First-principles data

Task: estimate the r2SCAN result for cubic Ba6Ag16N (barium silver nitride) (Im-3m, no. 229).
Answer: cell volume per atom 24 A^3/atom

Q: What does r2SCAN give for monoclinic intermetallic Y2CoNiSn4 (Pm, no. 6)?
A: The cell volume per atom is 22 A^3/atom.

Q: What does r2SCAN give for cubic intermetallic HfNiIrSn (F-43m, no. 216)?
A: The unscreened free-carrier plasma energy ħω_p is 4.08 eV, the lowest plasmon energy is 19.08 eV, the solar absorptivity of the opaque material is 52 %, the luminous transmittance of a 10 nm thick film is 30 % and the average interband ε₂ between 800 and 2500 nm is 18.

Q: What does r2SCAN give for monoclinic ordered TiGe0.25Si0.75 (P21/m, no. 11)?
A: The reflectance at 450 nm is 44 %, the reflectance at 550 nm is 48 %, the reflectance at 633 nm is 52 % and the reflectance at 650 nm is 52 %.

Q: What does r2SCAN+rVV10 give for tetragonal AgCuIn2Se4 (silver copper indium selenide) (I-4, no. 82)?
A: The elastic modulus c11 is 72.2 GPa, the elastic modulus c12 is 52.3 GPa, the elastic modulus c13 is 52.9 GPa, the elastic modulus c33 is 74.1 GPa, the elastic modulus c44 is 23.6 GPa and the elastic modulus c66 is 25.6 GPa.

Task: estimate the r2SCAN result for tetragonal intermetallic NbRh5In4 (P4/mmm, no. 123).
Answer: optical dielectric constant (real part, 633 nm) 2.1 and absorptive part ε_2 of the complex permittivity for 633 nm light 17

Q: What does r2SCAN give for cubic MnFeIrSi (manganese iron iridium silicide) (F-43m, no. 216)?
A: The number of electrons in occupied 3p states per Si atom is 3.1 and the Si 3p-band center vs. E_F (occupied states) is -5.22 eV.

Task: estimate the r2SCAN result for trigonal Fe3Co4Ge2 (iron cobalt germanide) (P-3m1, no. 164).
Answer: PDOS(E_F) of iron 3d orbitals per eV per atom of Fe 0.51, PDOS(E_F) of cobalt 3d orbitals per eV per atom of Co 0.58, PDOS(E_F) of germanium 4s orbitals per eV per atom of Ge 0.039 and PDOS(E_F) of germanium 4p orbitals per eV per atom of Ge 0.22

Q: What does r2SCAN with spin–orbit coupling give for triclinic C18H16Cl2N4Pd (P-1, no. 2)?
A: The energy separation of the spin-split valence bands is 0.00 meV, the valence-band spin-splitting coefficient α is 0.00 eV Å, the spin splitting of the conduction band is 0.00 meV and the k-linear conduction-band spin-splitting coefficient is 0.00 eV Å.

Q: What does r2SCAN+rVV10 shifted to the HSE06 gap give for Sr2CaBiP (P4/mmm)?
A: The real part of the refractive index at 589 nm with the electric field perpendicular to c is 3.62 and the refractive index at 589 nm for light polarized along c is 3.47.

Task: estimate the r2SCAN result for tetragonal Sr2Pt3AgSb4 (strontium platinum silver antimonide) (P-4m2, no. 115).
Answer: density of states at the Fermi level 0.33 per eV per atom

Task: estimate the r2SCAN result for half-Heusler PdYbSb.
Answer: CIELAB lightness L* 63, color coordinate a* -1, colour coordinate b* -8 and CIELAB chroma C* 8

Q: What does r2SCAN give for GdZn (Pm-3m)?
A: The cell volume per atom is 23 A^3/atom.
In the lab, it shows a volume of 23.68 Å³/atom (diffraction).

Task: estimate the r2SCAN+rVV10 shifted to the HSE06 gap result for rhombohedral CsK4CuSb2 (cesium potassium copper antimonide) (R-3m, no. 166).
Answer: long-wavelength refractive index 2.52, ε_∞ 6.35, n at 589 nm 3.23, long-wavelength birefringence 0.417, optical birefringence at 589 nm 0.910 and direct optical absorption onset E_onset at 1 μm⁻¹ 2.11 eV

Q: What does r2SCAN+U give for Li4NiFeO6 (C2)?
A: The electron DOS effective mass is 5.0 mₑ, the electron effective density of states (Nc) at 300 K is 2.8e+20 per cm³, the energy of the next same-spin conduction band above the lowest conduction band is 0.08 eV, the hole effective mass is 14 mₑ, the effective hole mass for density of states calculations is 16 mₑ and the VB effective density of states at 300 K is 1.5e+21 per cm³.

Task: estimate the r2SCAN shifted to the HSE06 gap result for monoclinic BaNaBO3 (C2/m, no. 12).
Answer: long-wavelength refractive index 1.71, ε_∞ 2.92, n at 589 nm 1.73, long-wavelength birefringence 0.037, optical birefringence at 589 nm 0.039 and reciprocal dispersive power 57